## TaWTi2C4 (Pmm2)
PBEsol results
volume: 10.7 Å^3/atom

## Nb4B2SnP (P-6m2)
r2SCAN results
volumetric mass density: 7.361 g cm⁻³
⟨d<sub>NN</sub>⟩: 2.393 Å
unit cell dimension a: 3.322 Å
unit-cell edge length c: 12.81 Å
mean P-site bond distance (CN = 6): 2.557 Å

## zinc orthostannate (Zn<sub>2</sub>SnO<sub>4</sub>) (Cmmm, No. 65)
OFR2 results
computed bandgap: 0.71 eV

## L21 ScCo<sub>2</sub>Sn, external pressure of 10 GPa
r2SCAN results
remark: without LO-TO splitting
highest-frequency Γ mode without LO–TO splitting: 292 cm⁻¹

## Ti<sub>2</sub>GeN (R-3m, No. 166)
MS-PBEl results
computed bandgap: 0.00 eV

## SO3 (P21/c)
r²SCAN+rVV10 results
volume: 12.7 Å^3/atom
observed: volume = 13.78 Å³/atom (diffraction)

## ordered Mg<sub>2</sub>LaAl<sub>0.5</sub>In<sub>0.5</sub>O (I4/mmm, No. 139)
MACE-MPA-0 (machine-learned potential) results
volume: 20.0 Å^3/atom

## Ba<sub>2</sub>ZnCu (P4/mmm, No. 123)
HSE06 results
remark: doubtful
mean Fermi velocity ⟨v<sub>F</sub>⟩: 4.283 10⁵ m/s

## BaSrTeBr2 (P2/m)
PBEsol+D3(BJ) results
effective mass of electrons: 0.52 m_0

## tin sesquisulfide (Sn<sub>2</sub>S<sub>3</sub>) (C2/m, No. 12)
optPBE-vdW results
volume: 24.5 Å^3/atom
observed: Sn2S3 (Pnma): volume = 23.34 Å³/atom (diffraction)

## PdPbF<sub>6</sub> (R-3, No. 148), under biaxial strain of -2% in the (0001) plane
HSE06 results
remark: doubtful: it relaxed to a cell whose proportions differ from the given one's by over 8%
volume: 17.7 Å^3/atom

## Sn<sub>3</sub>Ge<sub>8</sub>Pb (P3m1, No. 156), under biaxial strain of -1.5% in the (11-20) plane
PBEsol results
volume: 26.6 Å^3/atom

## Pt<sub>6</sub>CdAg<sub>3</sub> (Pm, No. 6), +2.25% biaxial (010) strain at constant perpendicular cell length
PET-OMAD-S (machine-learned potential) results
lowest Γ-point phonon frequency excluding acoustic modes (imaginary reported as negative): 28.59 cm⁻¹

## Zr<sub>3</sub>MoN<sub>4</sub> (Pmm2, No. 25)
PET-OMat-S (machine-learned potential) results
K<sub>0</sub>: 255 GPa

## La<sub>5</sub>ScIn<sub>2</sub>N<sub>2</sub> (I4/mmm, No. 139)
TM results
formation energy from the elements: -0.95 eV per atom

## Ag3InSb2 (I4/mmm)
HSE06 results
volume: 24.0 Å^3/atom

## Ti<sub>8</sub>CuAgZn<sub>2</sub> (I4/mmm, No. 139)
r²SCAN+D3(BJ) results
volume: 15.8 Å^3/atom

## Ta<sub>2</sub>NbSi (Ama2, No. 40), under biaxial strain of +1% in the (010) plane
OFR2 results
electronic density of states near the Fermi level (within about 0.2 eV): 1.069 states/eV per atom
strain-induced change in total energy: 2.634 meV atom⁻¹
average of the two in-plane principal stresses (tension taken as positive): 2.896 GPa

## MnCoNi<sub>4</sub> (Pmm2, No. 25)
optB88-vdW results
magnetic moment: 1.17 μB per atom

## AuIn<sub>2</sub>Ga (R3m, No. 160)
MS-PBEl results
electronic density of states near the Fermi level (within about 0.2 eV): 0.339 states/eV per atom
mean Fermi velocity ⟨v<sub>F</sub>⟩: 11.17 10⁵ m/s

## CrCdAlF<sub>6</sub> (P312, No. 149), using the CrCdInF<sub>6</sub> cell parameters
PBEsol results
magnetic moment: 0.33 μB per atom

## wurtzite ZnO (P63mc), +2% uniaxial strain along [11-20]
LDA (VWN) results
computed bandgap: 0.73 eV
observed: unstrained ZnO (wurtzite, P63mc): band gap = 3.44 eV (single crystal, 10 K, photoluminescence)

## Sr2Mo4Si3GeC2 (I4mm)
MACE-MPA-0 (machine-learned potential) results
formation energy from the elements: -0.28 eV per atom

## potassium niobate (KNbO<sub>3</sub>) (P4mm, No. 99)
PBEsol results
volume: 12.8 Å^3/atom
observed: volume = 12.98 Å³/atom (diffraction)

## barium zincate (BaZnO<sub>2</sub>) (P3<sub>1</sub>21, No. 152)
r²SCAN+D3(BJ) results
lowest Γ-point phonon frequency excluding acoustic modes (imaginary reported as negative): 77.24 cm⁻¹
one-third of the trace of the high-frequency dielectric tensor: 3.880
directionally averaged long-wavelength refractive index: 1.970
birefringence n<sub>∥</sub> − n<sub>⊥</sub> relative to the optic axis: 0.011

## Y<sub>2</sub>NbVO<sub>8</sub> (I-4, No. 82)
PBEsol results
formation energy from the elements: -3.19 eV per atom

## W2TiMoTe8 (P-6m2)
r²SCAN+SOC results
remark: doubtful: it includes the strain energy of another functional's geometry
formation energy from the elements: -0.26 eV per atom

## wurtzite zinc telluride (P6<sub>3</sub>mc, No. 186), under biaxial strain of +3% in the (11-20) plane
GLLB-SC results
computed minimum vertical band gap: 1.372 eV
observed: ZnTe (P63mc): band gap = 2.3 eV (nanostructure, micro-photoluminescence of single nanowires at room temperature)

## gallium selenide (GaSe) (P6<sub>3</sub>/mmc, No. 194), NiAs-type starting geometry
r²SCAN+D3(BJ) results
formation energy from the elements: -0.38 eV per atom
observed: GaSe (phase not stated): formation enthalpy = -38 kcal/mol (298 K)

## LaAgPt<sub>2</sub>Al<sub>2</sub> (Cccm, No. 66)
AM05 results
formation energy from the elements: -0.79 eV per atom

## YPt<sub>2</sub>Al<sub>3</sub> (P6/mmm, No. 191)
LDA results
computed bandgap: 0.00 eV

## Ta2WN3 (R32)
PBEsol results
electronic density of states near the Fermi level (within about 0.4 eV): 0.339 states/eV per atom
isotropic shear modulus μ (Hill approximation): 220.5 GPa
Young's modulus E in the Hill approximation: 554.1 GPa
highest Gamma-point phonon wavenumber of the calculated cell: 578.6 cm⁻¹
mixing energy relative to WN and TaN in the P-6m2 structure: -13.47 meV atom⁻¹
isotropic Poisson ratio (VRH): 0.257